When intermetallic FeNiAl2 [#123] is calculated with HSE12s, the density of states within about 0.2 eV of the Fermi level is 0.262 states/eV per atom and the mean Fermi velocity is 6.215 10⁵ m/s.
We ran TM on Ti2TaNbC3 [Cm] and found that its density of states within about 0.2 eV of the Fermi level is 0.349 states/eV per atom.
When barium cobalt lithium nitride (Ba2CoLiN) [#123] (keeping the Ba2CoAgN lattice) is calculated with DFT-HSE06, the spin polarisation near the Fermi level is -15.76 % and the largest spin moment on one atom is 0.481 μB.
We ran DFT (LDA) on intermetallic CoAu2CuBi2 [#12] and found that its net moment is 0.00 μB/atom.
When 15R-ZnS (under biaxial strain of +4.5% in the (0001) plane) is calculated with DFT-r2SCAN, the mean electron mass is 0.19 m_e. Measurements on unstrained ZnS (F-43m) find an electron mass of 0.2 m_e (infrared cyclotron resonance in pulsed fields).
We ran TASK on C4H12Br6O4Ta2 [#2] (at 1 GPa) (remark: doubtful) and found that its mean electron mass is 6.10 m_e.
When intermetallic SrAgAl [#189] is calculated with DFT-HSE06, the volume is 25.4 Å³/atom.
When ordered Hf0.2Ti0.8C [#166] is calculated with PET-OMat-S (machine-learned potential), the lowest optical phonon at the zone centre (negative if imaginary) is 109.2 cm⁻¹.
When NbWRuCu5 [Pmm2] is calculated with MACE-MPA-0 (machine-learned potential), the lowest optical phonon at the zone centre (negative if imaginary) is 90.14 cm⁻¹.
We ran MS2 on barium cadmium oxide (Ba2CdO3) [#139] and found that its calculated smallest direct gap is 2.289 eV.
We ran revTPSS on LaCN2Cl [#11] (under biaxial strain of -1.2% in the (001) plane) (remark: doubtful) and found that its hole mass (harmonic mean over directions) is 0.906 m_e.
When intermetallic MgTiRh4Zn2 [#119] is calculated with WC, the density of states within about 0.4 eV of the Fermi level is 0.417 states/eV per atom.
When Ir2HgGa [Fm-3m] is calculated with PET-MAD-S 1.6 (machine-learned potential) (remark: without LO-TO splitting), the top optical phonon is 171 cm-1.
When cubic SrVO3 [#221] is calculated with DFT (LDA) (remark: doubtful: the k-mesh, or the interpolation on it, may be too coarse), the net moment is 0.06 μB/atom.
When ordered Ga0.375Al0.625As [#8] (+1.5% strain applied along the [001] axis) is calculated with GFN1-xTB (tight binding), the volume is 22.7 Å³/atom.
We ran PET-OMAD-S+D3(BJ) (machine-learned potential) on CdHfN2 [P3m1] and found that its bulk modulus is 187 GPa.
When molybdenum nitride (MoN) [#194] is calculated with HSE12, the calculated band gap is 0.00 eV. As measured, MoN (phase not stated) has a band gap of 0 eV (a metal, no gap).
We ran DFT (LDA) on CrRh3 [Pm-3m] (+2% biaxial strain in the (001) plane, other dimensions held) and found that its net moment is 0.28 μB/atom.
When Sn3Ge3S2Te4 [#6] is calculated with DFT-r2SCAN (remark: doubtful: it includes the strain energy of another functional's geometry), the energy of formation is -0.15 eV/atom.
When lithium barium niobium oxide (Li2BaNb2O7) [#139] is calculated with TASK, the mean electron mass is 0.47 m_e.
We ran DFT (LDA) on n-decane (C10H22) and found that its mean electron mass is 2.89 m_e.
We ran PET-MAD-S 1.6 (machine-learned potential) on CuAl2AsSe2 [#119] (remark: without LO-TO splitting) and found that its top optical phonon is 396 cm-1.
We ran HSE12s on gallium arsenide (GaAs5) [#9] (at 6 GPa) and found that its calculated band gap is 0.00 eV.
We ran DD-r²SCANH on sodium lithium gallium fluoride (Na2LiGaF6) [#225] and found that its calculated band gap is 12.24 eV.
When Ag2GaBiGeO6 [#5] is calculated with HSE06+BSE, the median energy of the optical transitions is 6.262 eV.
When Ti2FePdSb2 [I-42d] (at 2.5 GPa) is calculated with DFT-HSE06, the calculated smallest direct gap is 1.367 eV.
We ran DFT-r2SCAN on Mg2ZnSe2Te [#36] and found that its mean electron mass is 0.18 m_e.
When magnesium silver aluminum selenide (MgAgAlSe3) [#8] (-2% strain applied along the [010] axis) is calculated with DFT-r2SCAN, the volume is 25.0 Å³/atom.
We ran TM on La2GaAl2Pb [P-6m2] (on the lattice of La2GaAl2Ge) and found that its density of states within about 0.2 eV of the Fermi level is 0.391 states/eV per atom.
When LiIn5S4Se4 [#111] is calculated with GW (G0W0 from HSE06), the calculated band gap is 2.51 eV.
We ran DFT-PBEsol on intermetallic Mn3Fe3Co2Pd2 [#99] and found that its density is 9.112 g/cm³, its mean distance to the nearest neighbour is 2.465 Å, its lattice constant a is 2.799 Å, its lattice constant c is 15.43 Å and its mean distance from the Pd site to its 12 nearest neighbours is 2.693 Å.
When rubidium manganese bromide (Rb2MnBr4) [#69] (+1% strain applied along the [001] axis) is calculated with optPBE-vdW, the net moment is 0.00 μB/atom.